Calculated properties

Calculations on the (11-20) surface of CdZnSSe (P3m1) (8.2 Å film) with HSE06@PBE yield an EA of 3.86 eV.

Calculations on ordered AlP₀.₅As₀.₅ (112̄0) (P3m1, No. 156) (6.0 Å slab) with HSE06@PBE yield an EA of 4.20 eV.

With HSE06@PBE, we obtain for the (010) surface of In2GaAlP4 (Cm) (4.0 Å film) an EA of 3.48 eV.

With PBE+D3(BJ), we obtain for a 2D sheet of ordered Mg₀.₅Zn₀.₅Br₂ (C2/m, No. 12) (3-layer stack) an EA of 3.67 eV.

With LDA, we obtain for ordered Mg₀.₅Zn₀.₅O (110) (P4/mmm, No. 123) (12.6 Å slab) an EA of 3.32 eV.

With PBEsol, we obtain for β-AlGaO₃ (100) (11.8 Å slab) an EA of 4.07 eV.

With LAK, we obtain for a sheet of In3AlGa2S3Se3 (remark: doubtful) an EA of 3.73 eV.

Calculations on Zn₂BeS₃ (112̄0) (P3m1, No. 156) (7.3 Å slab) with HSE06@PBE yield an EA of 2.84 eV.

With optB88-vdW, we obtain for a 2D sheet of ordered W₀.₅Mo₀.₅Se₂ (Pmma, No. 51) (2-layer stack) an EA of 4.08 eV.

Calculations on a neutral Te vacancy (site 5 of 6) in a sheet of Bi3SbTe6 (20-atom cell) with HSE03 (remark: doubtful) yield an EA of 4.24 eV.

Calculations on PbFCl (112̄0) (P6₃/mmc, No. 194) (6.4 Å slab) with r2SCAN yield an EA of 2.69 eV.

Calculations on ordered Cd₀.₅Hg₀.₅Se₀.₅Te₀.₅ (112̄0) (P3m1, No. 156) (9.1 Å slab) with LDA yield an EA of 4.72 eV.

Calculations on chalcopyrite copper indium diselenide (110) (I4̄2d, No. 122) (8.2 Å slab) with PBEsol yield an EA of 4.39 eV. In the lab, CuInSe2 (chalcopyrite, I-42d) shows an electron affinity of 4.58 eV (300 K).

With PBE, we obtain for a film, in (100) orientation, of Ga₂InP₂As (approximately 8 Å thick, indexed in the ordered unit cell, with N on the outermost As sites) an EA of 4.22 eV.

Calculations on LiAgCl₂ (101̄0) (R3̄m, No. 166) (5.4 Å slab) with HSE06@PBE yield an EA of 3.12 eV.

Calculations on SnSeS (110) (Imma, No. 74) (10.8 Å slab) with PBE+D3(BJ) yield an EA of 5.28 eV.

Calculations on a 2D sheet of tungsten disulfide (P6₃/mmc, No. 194) (thickness 1 layer) with PBE yield an EA of 3.77 eV. When WS2 (R3m) is measured, the electron affinity is 3.62 eV (film, 1 layer, inverse photoemission with UPS).

With PBEsol, we obtain for the (11-20) surface of ScAlN2 (R-3m) (6.1 Å film) an EA of 2.66 eV.

With HSE06@PBE, we obtain for BiNbLi₂O₆ (112̄0) (R3̄, No. 148) (10.5 Å slab) an EA of 6.21 eV.

Calculations on the (010) surface of Na5LiC6 (Imm2) (6.1 Å film) with WC yield an EA of 0.78 eV.

With SCAN, we obtain for a sheet of BN (P-6m2) (3 layers) an EA of 1.12 eV. In experiments on BN (cubic, F-43m), the electron affinity is -0.3 eV.

With PBEsol, we obtain for a 2D sheet of ordered Sn₀.₅Ge₀.₅S (Pmc2₁, No. 26) (4-layer stack) (remark: doubtful) an EA of 4.76 eV.

Calculations on a 2D sheet of ordered MoS₁.₅Te₀.₅ with r2SCAN yield an EA of 4.08 eV.

With PBEsol, we obtain for the (110) surface of zinc-blende SiGe (F-43m) (17.7 Å film, hydrogen-capped) an EA of 3.64 eV.